First-principles data

crystal  symmetry  method  volume [Å³ per atom]  experimental value
monoclinic KYbW2O8  C2/c, monoclinic  AM05  13.1  -
kagome-staircase Ni3V2O8  -  BEEF-vdW  11.1  volume = 10.70 Å³/atom (diffraction)
Tl4PbTe3  I4/mcm  BLYP  38.2  volume = 31.96 Å³/atom (diffraction)
tetragonal Na2MnGe2Se6  I4/mcm, tetragonal  r2SCAN+rVV10  25.9  volume = 26.19 Å³/atom (153 K, diffraction)